First-principles data

NiCuSn6 (R-3), Co substituting for Ni, 1 in 4 | PBEsol | electronic DOS in a window of about ±0.4 eV centered on the Fermi energy 0.469 states/eV per atom
CrRh2Ni5 (#55), neutral Ni-site vacancy (site 3 of 3), 32 atoms per supercell | r2SCAN+rVV10 | electronic DOS in a window of about ±0.4 eV centered on the Fermi energy 1.280 states/eV per atom | spin polarization around the Fermi energy -3.86 % | largest on-site spin moment 2.225 μB
Cs2PdH2 (#58), neutral Cs-site vacancy, 30 atoms per supercell | r²SCAN | average outward displacement of the defect's nearest neighbors 0.290 Å | maximum host-atom displacement 0.457 Å
ScFe6Sn6 (P6/mmm), Zn substituting for Sn (site 3 of 3), 1 in 18 | PBEsol | lattice parameter a 5.257 Å | c lattice constant 8.736 Å | mean dopant-site bond length (CN = 8) 2.731 Å | per-atom volume change ΔV/V_0 -1.011 %
CsYbS2(11-20) slab (#166), film thickness 7.9 Å | PBEsol (remark: 4f levels left out) | CBM depth below vacuum 1.89 eV
ZnCN2 (#122) | PET-OMAD-S+D3(BJ) (machine-learned potential) | volume 12.6 A^3/atom [measured: volume = 13.16 Å³/atom (293 K, diffraction)]
ScCo4Sb2(100) slab (#136), film thickness 7.3 Å | HSE06 | electronic DOS in a window of about ±0.2 eV centered on the Fermi energy 0.190 states/eV per atom | spin polarization around the Fermi energy 2.72 % | largest on-site spin moment 2.110 μB
La3ZnIn2 (#164) | r2SCAN+D3(BJ)+SOC | electronic DOS in a window of about ±0.4 eV centered on the Fermi energy 0.797 states/eV per atom
Rb2CaZnF6 (#225), neutral F-site vacancy, 40 atoms per supercell | LDA (remark: doubtful: the run may have ended in a false, metastable or unconverged electronic or spin state) | cell spin magnetic moment 0.000 μB | largest on-site spin moment 0.000 μB
K2Li2SSe (P4mm), neutral K vacancy (14-fold site), 24-atom cell, from the pure elements | PBEsol | E_f 2.70 eV
Mg2FeTaO6 (R3), Cl substituting for O (site 1 of 2), 16.7% Cl | PBEsol+SOC (remark: not the ground state) | cell spin magnetic moment 3.998 μB | largest on-site spin moment 3.504 μB | largest magnitude of the atomic orbital moment μ_L 0.097 μB
MoBiF6 (#148) | AM05 | largest on-site spin moment 2.538 μB